First-principles data

crystal	symmetry	system	functional	remark	result	measured
AlAg<sub>2</sub>AuSc<sub>4</sub>	R-3m, rhombohedral	on the lattice of Sc4AuAg2In	PBEsol	-	density of states within about 0.2 eV of the Fermi level 0.859 states/eV per atom; shear modulus (Hill average) 32.71 GPa; Young's modulus (Hill average) 86.74 GPa; elastic constant C11 137.4 GPa; elastic constant C12 63.27 GPa; elastic constant C13 47.16 GPa	-
Mn<sub>2</sub>SSe	I4<sub>1</sub>/amd, tetragonal	-	TM	not the ground state	density of states within about 0.2 eV of the Fermi level 0.334 states/eV per atom; spin polarisation near the Fermi level 21.93 %; largest spin moment on one atom 4.372 μB	-
Fe4Co3PdB4	Amm2	+3.6% shear strain between [100] and [010]	BEEF-vdW	-	computed band gap 0.00 eV	-
ZnMgO<sub>2</sub>	Cm, monoclinic	+1.6% biaxial strain in the (001) plane	HSE06@PBE	-	computed smallest direct gap 3.611 eV	ZnMgO2 (alloy, P63mc): band gap = 4.5 eV (film)
AuAg6	R-3m	at 5 GPa	PET-OMat-S (machine-learned potential)	-	volume 17.1 Å³/atom	-
Hf2ZrVO8	Pmm2	-	MACE-MPA-0 (machine-learned potential)	-	volume 20.2 Å³/atom	-
SbRhF6	R-3	-	MS-PBEl	-	volume 16.4 Å³/atom	-
akimotoite (MgSiO<sub>3</sub>)	R-3, rhombohedral	-	r2SCAN	-	median energy of the optical transitions 14.33 eV	-
V<sub>5</sub>Hf	Cmmm, orthorhombic	-	HSE06	-	lowest optical phonon at the zone centre (negative if imaginary) 53.26 cm⁻¹	-
CaAg2Al	P63/mmc	-	PBEsol+D3(BJ)	doubtful: it includes the strain energy of another functional's geometry	formation energy -0.24 eV/atom	-
HgPbCs<sub>2</sub>Cl<sub>6</sub>	P4/mmm, tetragonal	P4/mmm order with 33% unlike pairs	PET-OMat-S (machine-learned potential)	-	energy relative to the Fm-3m order 2.626 meV/atom	-
TlNa<sub>2</sub>PO<sub>4</sub>	I-42m, tetragonal	-	SevenNet-l3i5 (machine-learned potential)	-	volume 15.3 Å³/atom	-
C<sub>10</sub>H<sub>8</sub>BI<sub>2</sub>N<sub>2</sub>	P-1, triclinic	-	BEEF-vdW	-	volume 14.5 Å³/atom	-
In5GaSe8	I-4	-	PBEsol	-	formation energy -0.44 eV/atom	-
Al<sub>6</sub>PdCo<sub>5</sub>	Cmmm, orthorhombic	+1.5% uniaxial strain along [010]	PET-OMat-S (machine-learned potential)	-	volume 12.2 Å³/atom	-
FeMnCsO<sub>6</sub>	P-31c, trigonal	-	r2SCAN	not the ground state	volume 15.3 Å³/atom	-
Nb<sub>6</sub>TaZr	Amm2, orthorhombic	-	optB86b-vdW	-	density of states within about 0.2 eV of the Fermi level 1.578 states/eV per atom	-
Zr2S	P63/mmc	at 2.5 GPa	HSE06	-	density of states within about 0.2 eV of the Fermi level 0.300 states/eV per atom	-
Ta4VPd	Amm2	-	SOGGA	-	volume 16.2 Å³/atom	-
In<sub>4</sub>NP<sub>2</sub>As	I-42m, tetragonal	-	PBEsol+D3(BJ)	doubtful: it includes the strain energy of another functional's geometry	energy relative to the Pmm2 order with 29% unlike pairs -24.39 meV/atom	-
V4NbCN4	R3m	-	MACE-MPA-0 (machine-learned potential)	-	bulk modulus 294 GPa	-
C<sub>8</sub>H<sub>10</sub>ClN<sub>3</sub>O	P-1, triclinic	at 1.5 GPa	PET-OMAD-S+D3(BJ) (machine-learned potential)	doubtful: it relaxed to a cell whose proportions differ from the given one's by over 8%	lowest optical phonon at the zone centre (negative if imaginary) 51.30 cm⁻¹	-
Ca4Ni4Pb	C2/m	-	PBEsol	-	computed band gap 0.00 eV	-
Hg<sub>2</sub>Zn<sub>3</sub>S<sub>4</sub>Te	Imm2, orthorhombic	-1.6% biaxial strain in the (001) plane	Stillinger-Weber (force field)	-	volume 23.2 Å³/atom	-
W3Cr3C2N4	P3m1	-	HSE06	-	computed band gap 0.00 eV	-
PbBa<sub>4</sub>SeI<sub>2</sub>	P2/m, monoclinic	-3% biaxial strain in the (001) plane	PET-OMat-S+D3(BJ) (machine-learned potential)	-	energy relative to the unstrained cell 7.175 meV/atom; mean in-plane stress, positive in tension -0.910 GPa	-
SnTe	P6<sub>3</sub>/mmc, hexagonal	started as NiAs type	MS2	-	density of states within about 0.2 eV of the Fermi level 0.188 states/eV per atom; mean Fermi velocity 6.146 10⁵ m/s	-
AgGdMg<sub>2</sub>	I4/mmm, tetragonal	at 1.5 GPa	vdW-DF2	-	density of states within about 0.4 eV of the Fermi level 1.671 states/eV per atom; largest spin moment on one atom 6.847 μB	-
BeCd<sub>5</sub>Se<sub>4</sub>Te<sub>2</sub>	P3m1, trigonal	-	PET-OMat-S+D3(BJ) (machine-learned potential)	-	formation energy -0.42 eV/atom	-
L21 SnCo<sub>2</sub>Hf	-	-	rSCAN	-	net magnetic moment 0.50 μB/atom	saturation moment per atom = 0.5025 μB (polycrystal, SQUID magnetometry)
GaCo<sub>2</sub>Fe	P4/mmm, tetragonal	-	PBEsol	doubtful	magnetocrystalline anisotropy (positive for an easy axis) -0.058 meV/atom; magnetocrystalline anisotropy per volume (positive for an easy axis) -0.825 MJ/m³	-
CoPt2Cu3	Pmmm	-	LDA	-	volume 12.2 Å³/atom	-